At the GFN1-xTB (tight binding) level, Ge7C (C2/m) (+2.25% biaxial strain in the (001) plane, other dimensions held) shows a density of states within about 0.4 eV of the Fermi level of 0.114 states/eV per atom, an energy relative to the unstrained cell of 11.55 meV/atom and a mean in-plane stress, positive in tension of 3.638 GPa.

At the GGA-PBEsol level, Ga3As2Sb (I-4m2) shows a shear modulus (Hill average) of 36.63 GPa, a Young's modulus (Hill average) of 91.50 GPa, an elastic constant C11 of 116.3 GPa, an elastic constant C12 of 23.57 GPa, an elastic constant C13 of 43.13 GPa and an elastic constant C33 of 94.47 GPa.

According to GGA-PBE, the Co-Pd compound Co7Pd3 (P3m1) (+1% axial strain in the [1-100] direction) has a mean transverse strain of -0.305 %.

According to GGA-PBEsol, TiTaGe2 (titanium tantalum germanide) (P4/mmm) has a density of states within about 0.2 eV of the Fermi level of 0.699 states/eV per atom, a mean Fermi velocity of 3.939 10⁵ m/s, a Drude plasma energy (mean over directions) of 5.582 eV, a Drude plasma energy (in the basal plane) of 5.484 eV, a Drude plasma energy (along c) of 5.772 eV and a resistivity times mean free path, ρλ (mean over directions) of 9.163 10⁻¹⁶ Ω m².

At the GGA-PBE level, NaLiTaNbO6 (R3) (ε_biax = -1.5% in the (11-20) plane) shows an energy relative to the unstrained cell of 4.002 meV/atom and a mean in-plane stress, positive in tension of -3.466 GPa.

At the r²SCAN level, MgZnO2 (P-4m2) (-3% biaxial strain in the (001) plane, other dimensions held) shows a calculated smallest direct gap of 2.675 eV. Experiment gives MgZnO2 (alloy, P63mc) a band gap of 4.5 eV (film).

According to GGA-PBEsol, Sr2ZrNbO6 (P4/mmm) has a density of states within about 0.2 eV of the Fermi level of 0.211 states/eV per atom.

According to r²SCAN, the Lu-Cd compound LuCd3 (Fm-3m) (at p = 3 GPa) has a density of states within about 0.2 eV of the Fermi level of 0.294 states/eV per atom and a mean Fermi velocity of 9.362 10⁵ m/s.

At the GGA-PBEsol level, Pb2MgS2Se (P-3m1) (ε_biax = +1% in the (0001) plane) shows a volume of 24.0 Å³/atom.

According to rev-vdW-DF2, WTiSe2Te2 (P-6m2) (ε_biax = +1.5% in the (0001) plane) has a volume of 24.1 Å³/atom.

At the EAM (force field) level, the Ta-Cu compound TaCu (R-3m) shows an elastic constant C11 of 220.9 GPa, an elastic constant C12 of 108.4 GPa, an elastic constant C13 of 48.69 GPa, an elastic constant C33 of 220.2 GPa and an elastic constant C44 of 23.12 GPa.

At the HSE level, Sn3Pb3Si2 (tin lead silicide) (P3m1) (+2% axial strain in the [1-100] direction) (remark: doubtful: it includes the strain energy of another functional's geometry) shows an energy relative to the unstrained cell of 1.655 meV/atom.